Simulation summary

formula	space group	case	functional	remark	result	experimental value
Y2SiWO8	I-4	+1.5% uniaxial strain along [001], other dimensions held	GGA-PBEsol	-	calculated lowest direct band-gap energy E$_{dir}$ 2.992 eV	-
KS$_2$Y	R$\bar{3}$m	+1.5% strain along [11$\bar{2}$0], no Poisson relaxation	HSE06@PBE	-	calculated E$_g$ 3.43 eV	KS2Y (R-3m): band gap = 4.01 eV (doped, band edge in photoluminescence excitation)
Ge3Sn3N8	R-3m	+1% biaxial strain in the (11-20) plane	SevenNet-l3i5 (machine-learned potential)	-	volume 12.2 Å3/atom	-
bütschliite C$_2$CaK$_2$O$_6$	-	biaxially strained by -1% in the (0001) plane	DFT-LDA	doubtful	hole effective mass (harmonic mean over directions) 1.958 m0	-
NbWMoSi6	Imm2	at 2 GPa	r2SCAN meta-GGA	-	a-axis length 3.210 Å; length of lattice vector b 7.914 Å; c 9.675 Å; density ρ 7.312 g/cc; average nearest-neighbour interatomic distance 2.605 Å; smallest first-neighbour distance of niobium 2.648 Å	-
NbC (columbium carbide)	P$\bar{6}$m2	-	MACE-MPA-0 (machine-learned potential)	-	second-order elastic constant C$_{44}$ 48.69 GPa; Poisson's ratio (Hill) 0.389; polycrystalline P-wave velocity 7.772 km s⁻¹; speed of sound (shear waves, polycrystal) 3.319 km s⁻¹; Debye temperature Θ$_D$ from the average sound velocity 491.2 K	NbC (Fm-3m): Poisson's ratio = 0.22 (experiment of Brown et al. 1966); NbC (NaCl type, Fm-3m): Debye temperature = 740 K (from elastic constants)
Au$_4$KLaO$_8$	I$\bar{4}$	biaxially strained by +2% in the (001) plane	HSE06@PBE	-	calculated E$_g$ 3.26 eV	-
rock-salt MnTe	Fm-3m	-	LDA (VWN)	not the ground state	calculated E$_g$ 0.00 eV	MnTe (P63/mmc): band gap = 1.27 eV